Simulation summary

crystal; symmetry; method; remark; result; observed
CsRbPa2S6; #225; DD-r2SCANH with spin-orbit coupling; -; calculated energy gap 2.0 eV; -
SiH3F; #36; optB86b-vdW; -; "mass per unit volume 1.24 g cm⁻³; signed distance to the hull of all other phases (positive above) 47 meV per atom"; -
NaCo2O4; #11; PBEsol; the magnetic order is undecided; magnetic moment per atom 0.0 μB per atom; -
PbHgF6; #174; r2SCAN; -; heat of formation -1.9 eV atom⁻¹; -
Tl2AuGaSe4; I4/mcm; r2SCAN+rVV10; -; calculated energy gap 0.0 eV; -
PdSiBr7; #2; r2SCAN+rVV10; -; volume 30 Å^3/atom; -
Sc2ZnGa; #38; r2SCAN; -; "mass per unit volume 4.84 g cm⁻³; signed distance to the hull of all other phases (positive above) 41 meV per atom; cohesive energy per atom 3.61 eV atom⁻¹; Fermi-level density of states 0.66 per eV per atom"; -
La3AgCd3Sn2; #189; r2SCAN; -; bulk modulus 62 GPa; -
CaB2C2; #140; r2SCAN; -; heat of formation -0.4 eV atom⁻¹; -
VTc2Ge; #225; r2SCAN; -; "mass per unit volume 9.69 g cm⁻³; signed distance to the hull of all other phases (positive above) -57 meV per atom; cohesive energy per atom 5.64 eV atom⁻¹; Fermi-level density of states 0.47 per eV per atom"; -
CrFeAs; P-62m; r2SCAN; -; "largest local moment 3.45 μ_B; saturation magnetisation μ_0M_s 0.31 T; absolute spin polarisation at the Fermi level 60 %; FM stabilisation energy against the most favourable competing order -109 meV per magnetic atom"; ordered moment = 0.89 μB (single crystal, for Cr, 2.5 K, single-crystal neutron diffraction)
Rb2TaAgPo4; #5; r2SCAN+rVV10, from the elastic constants; -; "polycrystalline longitudinal sound velocity 1.89 km s⁻¹; transverse elastic wave velocity vt of the polycrystalline material 0.90 km s⁻¹; θD from the elastic constants Cij 85 K"; -
Ga4AlN5; #82; r2SCANh; -; "calculated lowest direct bandgap 3.45 eV; mass per unit volume 5.63 g cm⁻³; signed distance to the hull of all other phases (positive above) 11 meV per atom"; Al0.2Ga0.8N (alloy, P63mc): optical gap = 3.88 eV (film, n-type, on sapphire, from transmission cut-off near 320 nm, nominal composition, optical transmission)
Ca2BiO2(AsO4); #36; a switching path (energies and Berry phases in r2SCAN); -; intrinsic coercive field 64.4 MV/cm; -
Y2Be4O7; #81; r2SCAN; -; bulk modulus 150 GPa; -
Rb2Ti5O8N2; Cm; r2SCAN+rVV10; -; heat of formation -2.8 eV atom⁻¹; -
BaMo3Se3; P63/m; r2SCAN; -; heat of formation -1.0 eV atom⁻¹; -
Cu2TcOCl4; #12; r2SCAN+rVV10; -; magnetic moment per atom 0.0 μB per atom; -
Sr2Mn4GeP3; P4/mmm; r2SCAN; -; calculated energy gap 0.0 eV; -
LaNi2Zn; #166; PBE; -; volume 17 Å^3/atom; -
LiCr2F6; #7; HSE06; -; bandgap calculated with the HSE06 hybrid functional 2.03 eV; -
MoNiB; #62; r2SCAN; -; "signed distance to the hull of all other phases (positive above) 15 meV per atom; Fermi-level density of states 0.59 per eV per atom"; -
(PHI3)(PO2I2); #1; r2SCAN+D4; -; mass per unit volume 3.40 g cm⁻³; -
FeO2; Pa-3; r2SCAN+U; the magnetic order is undecided; "largest local moment 3.91 μ_B; saturation magnetisation μ_0M_s 0.00 T"; -
YNb4Mn2Fe6; #191; r2SCAN; -; heat of formation 0.0 eV atom⁻¹; -
K2FeO3; #63; r2SCAN+U; -; heat of formation -1.6 eV atom⁻¹; -
CaBe4O5; #5; r2SCANh; -; calculated energy gap 5.7 eV; -
HfF4; #139; r2SCAN; -; heat of formation -4.0 eV atom⁻¹; HfF4 (C2/c): formation enthalpy = -1931.8 kJ/mol (298 K)
K2WTcO6; Fm-3m; r2SCAN+U; -; volume 12 Å^3/atom; -
CaPb; #123; r2SCAN; -; volume 29 Å^3/atom; -
Cd2Mn3Fe2S8; #8; r2SCAN+rVV10; -; volume 22 Å^3/atom; -
Cs2MgSi4; #23; r2SCAN; -; heat of formation 0.0 eV atom⁻¹; -